Computed values

Calculations on Mn2SbTe (I-42d) with r2SCAN yield an average volume per atom of 31.0 Å3/atom.

With HSE06, we obtain for K12SiTe3F10 (R-3m) an average volume per atom of 23.5 Å3/atom.

Calculations on Cu24As7PoS31I (Cm) with r2SCANh yield an average volume per atom of 18.6 Å3/atom.

With r2SCAN, we obtain for YRh2Si2 (I4/mmm) an average volume per atom of 16.2 Å3/atom.

Calculations on Ca2TiO4 (I4/mmm) with r2SCAN+rVV10 yield an average volume per atom of 12.3 Å3/atom.

Calculations on Mn2Rh2Sb (P4/nmm) with r2SCAN yield an average volume per atom of 16.8 Å3/atom.

Calculations on NiAg2In6 (P-3m1) with r2SCAN yield an average volume per atom of 22.4 Å3/atom.

Calculations on Cu2Ti3Ta2O13 (C2/c) with r2SCAN+U yield an average volume per atom of 10.8 Å3/atom.

Calculations on Bi3Ga5O12 (P2) with r2SCAN yield an average volume per atom of 13.4 Å3/atom.

With r2SCAN+U, we obtain for Fe3(BO3)2 (Pnnm) an average volume per atom of 9.9 Å3/atom.

With r2SCAN, we obtain for BaLaCuSe3 (Pnma) an average volume per atom of 26.7 Å3/atom.

With r2SCAN+rVV10, we obtain for Cd2Al3S6 (I-43m) an average volume per atom of 24.2 Å3/atom.

Calculations on Mg2MnFe2H10 (P1) with r2SCAN yield an average volume per atom of 7.1 Å3/atom.

In the lab, Cd2SnO4 (Pbam) shows a volume of 12.51 Å³/atom (diffraction). With r2SCAN, we obtain for cadmium orthostannate (Pbca) an average volume per atom of 13.0 Å3/atom.

Calculations on Al2Te2Se (Cc) with r2SCAN+rVV10 yield an average volume per atom of 29.9 Å3/atom.

With vdW-DF-cx, we obtain for Nb3WSe8 (P6_3/mmc) an average volume per atom of 20.7 Å3/atom.

With r2SCAN, we obtain for Cu2MgAl3PS5 (P-4) an average volume per atom of 19.4 Å3/atom.

Calculations on V8MnAl (P4/m) with r2SCAN yield an average volume per atom of 13.5 Å3/atom.

Calculations on Mg3Co2Ga7 (C2/c) with r2SCAN yield an average volume per atom of 16.2 Å3/atom.

With r2SCAN, we obtain for ordered Ti3In0.5Ga0.5 (P-6m2) an average volume per atom of 17.2 Å3/atom.

With r2SCAN, we obtain for Na4CaOs3O12 (P3) an average volume per atom of 12.3 Å3/atom.

Calculations on hafnium carbodiimide (P4_2/mnm) with r2SCAN yield an average volume per atom of 17.1 Å3/atom.

With r2SCAN+rVV10, we obtain for SrNb2Se4 (Pbcm) an average volume per atom of 23.8 Å3/atom.

Calculations on V2WMo2O12 (P21/c) with r2SCAN+rVV10 yield an average volume per atom of 16.0 Å3/atom.